{"compound": "HfPt4S2Se8", "space_group": "#8", "method": "HSE06+D3(BJ)", "calculated E_gap [eV]": 0.51}
{"compound": "PtB(100) slab", "space_group": "#139", "system": "film thickness 7.6 Å", "method": "LDA", "calculated E_gap [eV]": 0.00}
{"compound": "Sr2AgPdNi4Au4", "space_group": "#5", "method": "rSCAN", "calculated E_gap [eV]": 0.00}
{"compound": "AlGa3Sb2As2", "space_group": "#38", "method": "HSE06", "calculated E_gap [eV]": 0.80}
{"compound": "Cs3RbK2Sb2(11-20) slab", "space_group": "#156", "system": "film thickness 12.3 Å", "method": "sX-LDA", "remark": "doubtful", "calculated E_gap [eV]": 0.24}
{"compound": "AgBiSTe", "space_group": "#129", "method": "PBEsol", "calculated E_gap [eV]": 0.00}
{"compound": "SnGe2", "space_group": "I41/amd", "system": "(001) surface, 9.0 Å film, hydrogen-capped", "method": "HSE06", "calculated E_gap [eV]": 1.10}
{"compound": "PdNi6", "space_group": "#166", "method": "LDA", "calculated E_gap [eV]": 0.00}
{"compound": "Au5Cu4", "system": "film, in (001) orientation,, thickness ~7 Å, Zn replacing the outermost Au atoms", "method": "r2SCAN", "calculated E_gap [eV]": 0.00}
{"compound": "Cd4S3Te", "space_group": "R3m", "system": "(11-20) surface, 10.6 Å film", "method": "SG4", "calculated E_gap [eV]": 1.15}
{"compound": "Ba5Nb4O15", "space_group": "P-3m1", "method": "r2SCAN0", "calculated E_gap [eV]": 5.29, "measured": "band gap 3.78 eV (powder, diffuse reflectance)"}
{"compound": "TiAl3-type VPd3(100) slab", "system": "film thickness 3.8 Å", "method": "r2SCAN", "remark": "not the ground state", "calculated E_gap [eV]": 0.00}
{"compound": "Mn2SnF6", "space_group": "#162", "method": "PBEsol", "calculated E_gap [eV]": 1.94}
{"compound": "Na2PtI6", "space_group": "#148", "system": "atomically thin sheet, number of layers: 1", "method": "HSE06+D3(BJ)", "calculated E_gap [eV]": 2.26}
{"compound": "Hf2MnRh(110) slab", "space_group": "#123", "system": "film thickness 4.5 Å", "method": "r2SCAN", "calculated E_gap [eV]": 0.00}
{"compound": "BaAsF(001) slab", "space_group": "#63", "system": "film thickness 8.7 Å", "method": "optPBE-vdW", "calculated E_gap [eV]": 0.00}
{"compound": "BaHOBr(010) slab", "space_group": "#62", "system": "film thickness 4.3 Å", "method": "HSEsol+SOC", "calculated E_gap [eV]": 5.35}
{"compound": "CaMgAgGa(110) slab", "space_group": "#216", "system": "film thickness 7.3 Å", "method": "HSE06", "calculated E_gap [eV]": 0.00}
{"compound": "RuRh4(001) slab", "space_group": "#87", "system": "film thickness 7.5 Å", "method": "rVV10", "calculated E_gap [eV]": 0.00}
{"compound": "BaLaSi2(100) slab", "space_group": "#63", "system": "film thickness 11.4 Å", "method": "TASK", "calculated E_gap [eV]": 0.00}
{"compound": "TaWCr2", "space_group": "Fm-3m", "system": "(110) surface, 6.4 Å film", "method": "HSE06", "calculated E_gap [eV]": 0.00}
{"compound": "ordered pyrite NaO2(001) slab", "system": "film thickness 10.9 Å", "method": "rVV10", "calculated E_gap [eV]": 0.66}
{"compound": "La4PdAg3", "space_group": "P4/mmm", "system": "(110) surface, 10.6 Å film", "method": "r2SCAN", "calculated E_gap [eV]": 0.00}
{"compound": "LiTaCoAl(110) slab", "space_group": "#216", "system": "film thickness 8.3 Å", "method": "PBEsol", "calculated E_gap [eV]": 0.00}